Calculated properties

Compound, Space group, System, Theory, Volume [Å³/atom], observed
Ag1 Ca1 Sb1, Pnma, -, r2SCAN+rVV10, 24.6, volume 24.75 Å³/atom (diffraction)
O2 Ti1, Pnnm, -, r2SCAN, 11.7, O2 Ti1 (P42/mnm): volume 10.38 Å³/atom (diffraction)
MgNiH2, P4/mmm, -, r2SCAN, 8.4, -
In1 Rh2 Sc1, P4/mmm, -, r2SCAN, 16.4, -
Dy2 O1 Se2, Pnma, -, r2SCAN, 21.8, -
Ba2Cd2As3, C2/m, -, r2SCAN+rVV10, 28.6, "volume 28.50 Å³/atom (170 K, diffraction)"
O5 Po2 Rb2, Ima2, -, r2SCAN, 20.7, -
rhombohedral perovskite CsGeCl3, -, -, r2SCAN+rVV10, 30.8, -
Ag1 K1 Te2, P4/mbm, -, r2SCAN+rVV10, 32.8, -
F6 Lu1 Na3, Cm, -, r2SCAN+rVV10, 12.7, -
CaSnSb2Br4, P21/m, -, r2SCAN+rVV10, 33.8, -
Bi1 Br1 Se1, Pnma, -, r2SCAN+rVV10, 29.8, -
Co2 H6 La1, Cmmm, -, r2SCAN, 8.6, -
Dy2 O2 Te1, Pnma, no spin, r2SCAN, 20.2, Dy2 O2 Te1 (I4/mmm): volume 19.09 Å³/atom (diffraction)
Ba1 Sn4 Tl1, P6/mmm, -, r2SCAN, 31.0, -
BaPb2P2, P-3m1, -, r2SCAN, 31.6, -